Computed values

compound	space group	system	functional	remark	result	experiment
TiTa$_{2}$Nb$_{3}$	P4/mmm	ε_[110] = +3%, uniaxial	WC	-	density of electronic states g(E) within roughly 0.2 eV on either side of the Fermi level 1.679 states/eV per atom	-
RuCuAl$_{2}$	Fm$\bar{3}$m	-	HSE	-	heat of formation -0.53 eV/atom	-
Ti3WCN	Imm2	-	MACE-MPA-0 (machine-learned potential)	without LO-TO splitting	maximum zone-center phonon frequency (no LO-TO splitting) 627 cm-1	-
TiNb$_{3}$	P4/mmm	-	r²SCAN	-	elastic-constant Debye temperature T$_{D}$ 269.2 K	Ti0.25Nb0.75 (alloy, Im-3m): Debye temperature = 254 K (calorimetric, low-temperature specific heat)
CoNi$_{3}$	I4/mmm	-	HSE	doubtful: it relaxed to a cell whose proportions differ from the given one's by over 8%	atomic volume 11.2 Å³ per atom	-
Pt$_{3}$SSe$_{2}$Te$_{3}$	P3m1	ε_[1$\bar{1}$00] = +1%, uniaxial	DFT-LDA	-	density of electronic states g(E) within roughly 0.2 eV on either side of the Fermi level 0.348 states/eV per atom	-
Ba$_{2}$CdSbO$_{6}$	Fm$\bar{3}$m	-	vdW-DF2	-	bulk elastic modulus 92 GPa	-
β-TeO$_{3}$	-	at 2 gigapascals	PET-OMAD-S (machine-learned potential)	-	Hill-averaged shear modulus G$_{H}$ 84.70 GPa; Hill-averaged Young's modulus 198.2 GPa; elastic tensor component C$_{11}$ 187.0 GPa; elastic tensor component C$_{12}$ 3.06 GPa; elastic tensor component C$_{13}$ 85.05 GPa; elastic tensor component C$_{33}$ 232.2 GPa	-
WSi$_{3}$C$_{4}$	Amm2	-4.5% equibiaxial strain in (001), other strain components zero	GFN1-xTB (tight binding)	without LO-TO splitting	maximum zone-center phonon frequency (no LO-TO splitting) 861 cm-1	-
In$_{2}$Al$_{3}$AsSb$_{4}$	R3m	-	r²SCAN	doubtful: the gap is so narrow that the bands may be inverted	CBM effective mass 0.08 m_e	-
ZrVSb	I4/mmm	-	PET-MAD-S 1.6 (machine-learned potential)	-	heat of formation -0.51 eV/atom	-
Ca$_{2}$LaAlN	P4/mmm	-	r2SCAN+SOC	-	density of electronic states g(E) within roughly 0.2 eV on either side of the Fermi level 0.933 states/eV per atom	-
Cu$_{2}$GeS$_{2}$Se	Imm2	-	HSE	doubtful	computed E$_{g}$ (direct) 0.749 eV	-
KCuO	I4/mmm	-1.5% equibiaxial strain in (001)	r²SCAN	-	atomic volume 19.1 Å³ per atom	unstrained KCuO (I4/mmm): volume = 19.82 Å³/atom (diffraction)
BeCdSn$_{2}$As$_{4}$	I$\bar{4}$	-	HISS+SOC	-	computed E$_{g}$ (direct) 0.949 eV	-
BaMgSnSe4	P4/nbm	-	r²SCAN	-	minimum optical phonon frequency ω$_{min}$ at the Γ point (imaginary modes negative) 36.99 cm-1; mean high-frequency relative permittivity 4.842; orientationally averaged refractive index in the long-wavelength limit 2.200; n$_{e}$ − n$_{o}$ 0.047	-
TiAs$_{2}$O$_{6}$F$_{2}$	P$\bar{3}$	-	GW (G0W0@PBEsol)	-	computed energy band gap 5.43 eV	-
VWSe$_{2}$Te$_{2}$	P3m1	-	optB86b-vdW	-	magnetic moment 0.14 μ_B/atom	-
SbOF	P21	-	rVV10	without LO-TO splitting	maximum zone-center phonon frequency (no LO-TO splitting) 615 cm-1	-
Heusler HfPd$_{2}$Sn	Fm$\bar{3}$m	-	HSE	-	elastic tensor component C$_{44}$ 76.32 GPa; VRH Poisson's ratio 0.429	-
PtCd$_{3}$	P4/mmm	-	BEEF-vdW	-	density of electronic states g(E) within roughly 0.2 eV on either side of the Fermi level 0.355 states/eV per atom	-
AgAlSiS$_{4}$	I$\bar{4}$	+1% equibiaxial strain in (001)	r²SCAN	-	unit-cell edge length a 5.789 Å; unit-cell parameter c 9.305 Å; mass density 3.101 g/cc; mean NN distance 2.214 Å; distance from silicon to the closest atom in its first coordination shell 2.134 Å; longest Si–X distance (X = first-shell neighbor) 2.134 Å	-
Mg$_{3}$BN$_{3}$	P4/mmm	+3% equibiaxial strain in (001), other strain components zero	GGA-PBEsol	-	strain energy per atom 16.12 meV atom⁻¹; ⟨σ$_{∥}$⟩ (tension positive) 7.560 GPa	-
SrMg$_{2}$O$_{3}$	Immm	-	DD-RSH-CAM	-	computed E$_{g}$ (direct) 6.811 eV	-